Simulation summary

PBE predicts that orthorhombic LiC (space group Immm) (with -1.5% equibiaxial strain applied parallel to (100)) has a cell length a of 3.655 Å, a lattice parameter b of 4.757 Å and a lattice constant c of 5.286 Å. Experiment gives LiC (Immm) a = 3.652, b = 4.831, c = 5.434 Å (diffraction, on the paper's own axes).

PBE predicts that orthorhombic TiTa (space group Cmmm) has a DOS within ~0.2 eV of E_F of 1.820 states/eV per atom and an average v_F of 3.463 10⁵ m/s.

SCAN predicts that the (010) surface of Ga3PSb2 (space group Imm2) (12.7 Å film) has a calculated VBM–CBM gap of 0.35 eV.

PBEsol gives monoclinic Ti3ZrCrN5 (space group Cm) a formation energy per atom of -1.62 eV per atom.

r2SCAN gives the (100) surface of tetragonal PtPb4 (space group P4/nbm) (13.4 Å thick film) (remark: doubtful: it includes the strain energy of another functional's geometry) a surface energy per unit area of 0.55 J/m².

PBE gives tetragonal TiCu2Al (space group P4mm) a formation energy per atom of -0.20 eV per atom.

AM05 predicts that orthorhombic Sc2In2AlN5 (space group Imm2) has a reciprocal of the direction-averaged inverse hole effective mass of 0.407 m_0.

PBE gives trigonal Fe5Co (space group P-3m1) (biaxially strained by -0.8% in the (0001) plane ({111} in cubic notation)) a DOS within ~0.4 eV of E_F of 1.539 states/eV per atom, a spin polarization ratio near the Fermi energy of 4.45 % and a maximum local spin moment of 2.064 Bohr magnetons.

PBEsol gives As substituting for Se in trigonal Se (space group P3221) (1 in 27) (remark: doubtful) a ΔE_sub of 0.16 eV.

PBE gives a neutral Se interstitial in In2TeSe (space group P4/mmm) (32-atom cell) a DOS within ~0.4 eV of E_F of 0.404 states/eV per atom.

HSE06 gives the (11-20) surface of rhombohedral ordered Mg0.5Cd0.5Te (space group R3m) (4.6 Å thick film) a calculated VBM–CBM gap of 3.19 eV.

MACE-MPA-0 (machine-learned potential) predicts that the (100) surface of tetragonal TiAu2 (space group I4/mmm) (3.4 Å thick film) has a surface energy per unit area of 1.34 J/m².

PBE gives the (100) surface of anti-rutile Ti2N (5.0 Å thick film) a work function φ of 3.34 eV.

r2SCAN+rVV10 gives hexagonal Pr (space group P6_3/mmc) a DOS within ~0.2 eV of E_F of 5.166 states/eV per atom, an average v_F of 0.883 10⁵ m/s, a spin polarization ratio near the Fermi energy of 86.72 % and a maximum local spin moment of 2.781 Bohr magnetons. In the lab, Pr (α-dcph, P63/mmc) shows an ordered moment of 0.36 μB (for Pr).

vdW-DF-cx predicts that Na4Se5S (space group Cm) has a formation energy per atom of -0.67 eV per atom.

LDA gives tetragonal CoAl4 (space group I4/m) a DOS within ~0.2 eV of E_F of 0.484 states/eV per atom.